rev-vdW-DF2 predicts that orthorhombic WMo3Te8 (space group Imm2, orthorhombic) has a volume of 25 Å³ per atom.

PBEsol gives trigonal WTi3CN3 (space group P3m1, trigonal) (+1.5% uniaxial strain along [11-20]) a density of states within about 0.2 eV of the Fermi level of 0.685 states/eV per atom.

LDA predicts that monoclinic Li2In2SSe3 (space group C2, monoclinic) has a volume of 24 Å³ per atom.

PBE predicts that orthorhombic NbWV2Si4 (space group Pmm2, orthorhombic) (on the lattice of NbZrV2Si4) has a density of states within about 0.2 eV of the Fermi level of 0.724 states/eV per atom.

PBEsol gives rhombohedral MgZn4S5 (space group R3m, rhombohedral) (-2.4% uniaxial strain along [11-20]) a volume of 20 Å³ per atom.

PBEsol predicts that cubic barium aluminum tantalate (space group Fm-3m, cubic) has a lowest optical phonon at the zone centre (negative if imaginary) of 135.1 cm⁻¹.

LDA predicts that tetragonal TiTaW2Mo4 (space group P4/mmm, tetragonal) has a volume of 15 Å³ per atom.

PBE gives purple plague (AuAl2) (space group Fm-3m) a density of states within about 0.2 eV of the Fermi level of 0.304 states/eV per atom and a mean Fermi velocity of 10.89 10⁵ m/s.

PBEsol predicts that orthorhombic Ni2InSb (space group Pmn21, orthorhombic) (-4.5% uniaxial strain along [001]) has a density of states within about 0.2 eV of the Fermi level of 0.482 states/eV per atom and an energy relative to the unstrained cell of 4.601 meV/atom.

r2SCAN predicts that rhombohedral B2NSb (space group R3m, rhombohedral) has a density of states within about 0.2 eV of the Fermi level of 0.184 states/eV per atom and a mean Fermi velocity of 4.710 10⁵ m/s.

MACE-MPA-0 (machine-learned potential) gives rhombohedral Mg2Zn3O5 (space group R3m, rhombohedral) a shear modulus (Hill average) of 44.25 GPa, a Young's modulus (Hill average) of 118.8 GPa, an elastic constant C11 of 191.8 GPa, an elastic constant C12 of 107.0 GPa, an elastic constant C13 of 80.19 GPa and an elastic constant C33 of 210.3 GPa.

PBEsol predicts that hexagonal titanium carbide (space group P63mc, hexagonal) has a density of states within about 0.2 eV of the Fermi level of 0.124 states/eV per atom.

SCAN predicts that orthorhombic BST50 (space group Pmm2, orthorhombic) has a hole mass (harmonic mean over directions) of 1.204 m_e.

PET-MAD-S 1.6 (machine-learned potential) gives tetragonal CsTlHBr (space group P4mm, tetragonal) a volume of 37 Å³ per atom.

PBEsol predicts that Ba2ZrTiO6 (space group Amm2) (+3% biaxial strain in the (001) plane, other dimensions held) has an electron effective mass of 1.05 electron masses.

SCAN gives TaW3Ag (space group Cm) (at 7.5 GPa) a density of states within about 0.2 eV of the Fermi level of 0.593 states/eV per atom.

PET-OMAD-S+D3(BJ) (machine-learned potential) gives rhombohedral Sn4S7Se (space group R3m, rhombohedral) a volume of 22 Å³ per atom.

PBE gives AlF3 (space group Pm-3m) a volume of 12 Å³ per atom. Experimentally, AlF3 (R-3c) has a volume of 10.90 Å³/atom (diffraction).

SevenNet-l3i5 (machine-learned potential) predicts that cubic Ba2SnTiO6 (space group Fm-3m, cubic) has a formation energy of -2.6 eV per atom.

PBEsol gives Mn5Si3 (space group P63/mcm) (+3% biaxial strain in the (0001) plane, other dimensions held) a density of states within about 0.4 eV of the Fermi level of 1.262 states/eV per atom, an energy relative to the unstrained cell of 34.32 meV/atom and a mean in-plane stress, positive in tension of 16.00 GPa.

PBE predicts that monoclinic ZrWMo2N4 (space group P2/m, monoclinic) (remark: doubtful: it includes the strain energy of another functional's geometry) has a formation energy of -0.7 eV per atom.

PBE gives orthorhombic GeAs2S4 (space group Pnma, orthorhombic) an electron effective mass of 0.29 electron masses.

PBEsol gives tetragonal YRu2Si2 (space group I4/mmm, tetragonal) a volume of 16 Å³ per atom.

GLLB-SC gives rhombohedral Tl3SbTe3 (space group R3m, rhombohedral) (+4.5% shear strain between [1-100] and [0001]) an electron effective mass of 0.23 electron masses.